Computed values

crystal, space group, case, method, remark, result, experiment
GeSn2S2Se4, "P3m1, #156", -, rev-vdW-DF2, -, volume 24.1 Å³ per atom, -
TiNbCo6, "P4/mmm, #123", uniaxial strain ε = +2% along [001], SevenNet-0 (machine-learned potential), -, "energy relative to the unstrained cell 1.335 meV/atom; uniaxial stress, positive in tension 1.827 GPa", -
FeNiP, Pm, "+2% biaxial strain in the (010) plane, other dimensions held", PBEsol, doubtful, density of states within about 0.2 eV of the Fermi level 0.492 states/eV per atom; spin polarisation near the Fermi level -56.43 %, -
Mg3SeTe2, "Imm2, #44", -, PET-MAD-S 1.6 (machine-learned potential), -, lowest optical phonon at the zone centre (negative if imaginary) 52.37 cm⁻¹, -
GeSSe, "Cc, #9", uniaxial strain ε = -2% along [001], PBE, -, longest distance from Se to its first shell of neighbours 2.397 Å; mean transverse strain 0.657 %, -
CuAlSSe, "R3m, #160", -1.5% equibiaxial strain in (11-20), PBE, -, lowest optical phonon at the zone centre (negative if imaginary) 54.31 cm⁻¹, -
Si2GeC, "Cm, #8", under 4 GPa pressure, PBEsol, -, calculated band gap 0.00 eV, -
La4SbP3, "Pm-3m, #221", -, PET-MAD-S 1.6 (machine-learned potential), -, energy of formation -1.67 eV per atom, -
K2SnF6, "P-3m1, #164", -, HSE06@PBE, -, calculated smallest direct gap 7.666 eV, -
Cr3Fe3Sn2, "P-6m2, #187", uniaxial strain ε = -1% along [0001], vdW-DF-cx, -, net moment 0.87 μB per atom, -
Mg2Sb3AsO12, "Cmm2, #35", -, r2SCAN, -, energy of formation -1.87 eV per atom, -
MgSiS3, -, freestanding sheet, PBE, -, density of states within about 0.2 eV of the Fermi level 0.330 states/eV per atom, -
wurtzite InSb, -, -, r2SCAN+SOC, -, elastic constant C44 17.75 GPa; Poisson's ratio (Hill average) 0.289; Vickers hardness (empirical estimate) 3.307 GPa; longitudinal speed of sound in a polycrystal 3.640 km/s; transverse speed of sound in a polycrystal 1.983 km/s; elastic Debye temperature 200.8 K, "InSb (F-43m): longitudinal speed of sound = 3.59 km/s (293 K), transverse speed of sound = 1.91 km/s (293 K); InSb (sphalerite, F-43m): Poisson's ratio = 0.27; InSb (zincblende, F-43m): Knoop hardness = 223 kgf/mm² (300 K), Debye temperature = 208 K (from elastic constants, referred to 0 K)"
Au5Ag2, R-3m, +0.75% biaxial strain in the (0001) plane, EAM (force field), -, volume 17.0 Å³ per atom, -
PbRu2SnO6, "R3, #146", -, PBE, doubtful: it relaxed to a cell whose proportions differ from the given one's by over 8%, lowest optical phonon at the zone centre (negative if imaginary) 84.18 cm⁻¹, -
MnZnOTe, "P3m1, #156", -1% equibiaxial strain in (0001), PBE, -, strain normal to the (0001) plane 0.902 %, -
K2ClI, "Amm2, #38", fixed Tl2ClI cell, rev-vdW-DF2, -, mean distance to the nearest neighbour 3.201 Å; mean distance from the K site to its first shell of neighbours 3.520 Å, -
SnTe2, "P-3m1, #164", -, PBE+D3(BJ), without LO-TO splitting, top optical phonon 146 cm⁻¹, -
AlBN2, "R3m, #160", -, PBE, -, calculated band gap 3.12 eV, -
BP, "P63/mmc, #194", -, GFN1-xTB (tight binding), -, volume 15.7 Å³ per atom, BP (F-43m): volume = 11.68 Å³/atom (diffraction)
2H-AlN, -, -0.5% equibiaxial strain in (0001), PBE, -, "energy relative to the unstrained cell 0.759 meV/atom; mean in-plane stress, positive in tension -2.290 GPa", -
Ge2SbGaTe5, "P3m1, #156", -, TPSS, -, density of states within about 0.2 eV of the Fermi level 0.271 states/eV per atom, -
Cu5NiSn2, "Amm2, #38", under 7.5 GPa pressure, PBEsol, -, lattice constant a 4.202 Å; lattice constant b 5.293 Å; lattice constant c 9.307 Å; density 9.849 g/cm³; mean distance to the nearest neighbour 2.541 Å; shortest distance from Cu to its first shell of neighbours 2.497 Å, -
Ti8N5, "P-4m2, #115", -0.75% equibiaxial strain in (100), PBEsol, -, "density of states within about 0.4 eV of the Fermi level 0.548 states/eV per atom; energy relative to the unstrained cell 1.540 meV/atom; mean in-plane stress, positive in tension -2.903 GPa", -
Ba2ZrTiO6, "Fm-3m, #225", uniaxial strain ε = +1.5% along [110], PBEsol, -, "energy relative to the unstrained cell 2.411 meV/atom; uniaxial stress, positive in tension 3.777 GPa", -
ScLaBiFeO6, "R3, #146", uniaxial strain ε = -0.75% along [0001], PBEsol, not the ground state, volume 12.7 Å³ per atom, -
Ti3Te4, "C2/m, #12", +1% equibiaxial strain in (001), PBE, -, longest distance from Ti to its first shell of neighbours 3.434 Å; strain normal to the (001) plane -0.538 %, -
Au2P3, C2/m, +1.5% uniaxial strain along [001], r2SCAN, -, longest distance from P to its first shell of neighbours 2.352 Å; mean transverse strain -0.487 %, -
NbMo2CrN4, "P2/m, #10", -1.5% equibiaxial strain in (100), PBE, -, volume 9.7 Å³ per atom, -
MgHg4S5, "I-4, #82", -, r2SCAN, doubtful, energy of formation -0.48 eV per atom, -
Y2O3, "P21/m, #11", -, PBE, -, calculated band gap 2.86 eV, Y2O3 (Ia-3): band gap = 5.6 eV (approximate value)
AgCdN, "P63/mmc, #194", fixed AgZnN cell, PBEsol, -, density of states within about 0.2 eV of the Fermi level 0.253 states/eV per atom, -